We ran HSE on AgPtAs in F-43m, No. 216 and found that its DOS within ~0.2 eV of EF is 0.392 states/eV per atom and its mean Fermi velocity ⟨vF⟩ is 8.808 10⁵ m/s.

When Heusler TiCo2Al in Fm-3m, No. 225 is calculated with WC, the DOS within ~0.2 eV of EF is 0.483 states/eV per atom, the mean Fermi velocity ⟨vF⟩ is 2.874 10⁵ m/s, the spin polarization near EF is 61.25 % and the highest spin moment of any atom is 0.562 Bohr magnetons. Experiment gives it an ordered moment of 0.35 μB (for Co).

We ran GGA-PBEsol on Mn4SSeTe2 in R3m and found that its DOS within ~0.2 eV of EF is 0.604 states/eV per atom, its spin polarization near EF is -47.23 % and its highest spin moment of any atom is 4.112 Bohr magnetons.

When V6In2N in Fm-3m, No. 225 is calculated with GGA-PBEsol, the DOS within ~0.2 eV of EF is 0.964 states/eV per atom, the elastic stiffness coefficient c11 is 190.4 GPa, the elastic stiffness coefficient c12 is 191.9 GPa and the elastic stiffness coefficient c44 is 104.1 GPa.

We ran DFT-LDA on Sn2GaSbS5 in R3m, No. 160 and found that its DOS within ~0.2 eV of EF is 0.298 states/eV per atom.

We ran SCAN+rVV10 on MoW3 in Immm, No. 71 (+2% (010) biaxial strain, out-of-plane dimension fixed) and found that its DOS within ~0.2 eV of EF is 0.456 states/eV per atom, its mean Fermi velocity ⟨vF⟩ is 7.542 10⁵ m/s, its total energy per atom referenced to zero strain is 25.38 meV atom⁻¹ and its average in-plane normal stress (+ tensile, − compressive) is 13.11 GPa.

When Ti2Rh in I4/mmm, No. 139 (-1.2% isotropic strain within the (001) plane) is calculated with SG4 (remark: doubtful: the average over energy may be far from the value at the Fermi level itself, and can even change the other way), the DOS within ~0.2 eV of EF is 0.446 states/eV per atom.

We ran WC on Zr2CoNi in P21/m, No. 11 (external pressure of 8 GPa) and found that its DOS within ~0.2 eV of EF is 0.789 states/eV per atom.

When Ca2Au3Si in R-3m, No. 166 is calculated with HSE, the DOS within ~0.2 eV of EF is 0.328 states/eV per atom.

When Ag3CuAl6 in P-3m1, No. 164 is calculated with GGA-PBEsol, the DOS within ~0.2 eV of EF is 0.252 states/eV per atom.

We ran GGA-PBEsol on TiIrAl in P-62m, No. 189 and found that its DOS within ~0.2 eV of EF is 0.425 states/eV per atom, its arithmetic mean of the Voigt and Reuss shear moduli is 86.40 GPa, its Young's modulus (Voigt–Reuss–Hill average) is 225.8 GPa, its elastic stiffness coefficient c11 is 334.2 GPa, its elastic stiffness coefficient c12 is 176.0 GPa and its elastic stiffness coefficient c13 is 116.9 GPa.

When δ-AuSn (+0.5% uniaxial strain parallel to [11-20]) is calculated with GGA-PBEsol, the DOS within ~0.2 eV of EF is 0.322 states/eV per atom, the mean Fermi velocity ⟨vF⟩ is 11.38 10⁵ m/s, the free-carrier plasma energy averaged over all directions is 7.351 eV and the orientation-averaged ρλ product is 10.91 10⁻¹⁶ Ω m².